Calculated properties

r²SCAN run on hexagonal diamond Si finished: volume = 20 Å³/atom [experiment: Si (Fd-3m): volume 20.02 Å³/atom (300 K, diffraction)]
GGA-PBEsol run on PbTi5 [Cmmm, no. 65] finished: volume = 18 Å³/atom
r²SCAN run on SnTa3 [Pm-3n, no. 223] finished: volume = 19 Å³/atom [experiment: volume 18.36 Å³/atom (diffraction)]
r2SCAN+D3(BJ) run on Al2Ga2SSe3 [P3m1, no. 156], at p = 2 GPa finished: volume = 23 Å³/atom
HSE06+D3 run on Cl [I4/m, no. 87] finished: volume = 36 Å³/atom [experiment: Cl (Cmce): volume 29.05 Å³/atom (diffraction)]
mBEEF run on O3Sr4 [R-3m, no. 166], at p = 4 GPa finished: volume = 20 Å³/atom
SevenNet-l3i5 (machine-learned potential) run on Br3In2Na [C2/c, no. 15], ordering with C2 symmetry, 56% of pairs unlike finished: volume = 35 Å³/atom
r²SCAN run on CoFeGaRu [P4/nmm, no. 129] finished: volume = 12 Å³/atom
LDA run on AlCuW [Imma, no. 74] finished: volume = 13 Å³/atom
HSE run on Ba2I6Sr [P-62m, no. 189], under uniaxial strain of +0.8% in the [11-20] direction finished: volume = 41 Å³/atom
r²SCAN run on Pb2Sb4SiSn [I-4, no. 82] finished: volume = 28 Å³/atom
LDA run on L12 Fe3Ge finished: volume = 11 Å³/atom [experiment: Fe3Ge (P63/mmc): volume 12.21 Å³/atom (diffraction)]
GGA-PBEsol run on F4Nb3O8Sb [Pmm2, no. 25] finished: volume = 15 Å³/atom
mBEEF run on Al2As3In2P [Cmm2, no. 35] finished: volume = 25 Å³/atom
GGA-PBEsol run on Co5NiRu4 [P-6m2, no. 187] finished: volume = 12 Å³/atom
GGA-PBEsol run on GaBP2 [P3m1] finished: volume = 16 Å³/atom
rVV10 run on C4H6N4O4 [R-3, no. 148], at p = 4 GPa finished: volume = 8 Å³/atom [experiment: C4H6N4O4 (R-3) at ambient pressure: volume 9.41 Å³/atom (293 K, diffraction)]
GGA-PBEsol run on Al5Cd [Pmma, no. 51] finished: volume = 18 Å³/atom
r²SCAN run on CsRbPdC2 [P3m1] finished: volume = 28 Å³/atom
optB88-vdW run on Ca2HfO6Ti [I4/m, no. 87] finished: volume = 12 Å³/atom
GGA-PBEsol run on La3LuO9Sc2 [P3m1, no. 156] finished: volume = 14 Å³/atom
GGA-PBEsol run on ordered Hf0.5Zr0.5W2 [F-43m, no. 216] finished: volume = 18 Å³/atom
PET-MAD-S 1.6 (machine-learned potential) run on H2SSr2 [I4/mmm, no. 139] finished: volume = 19 Å³/atom
GGA-PBEsol run on Cu2HgSiSeS2Te [Cm] finished: volume = 22 Å³/atom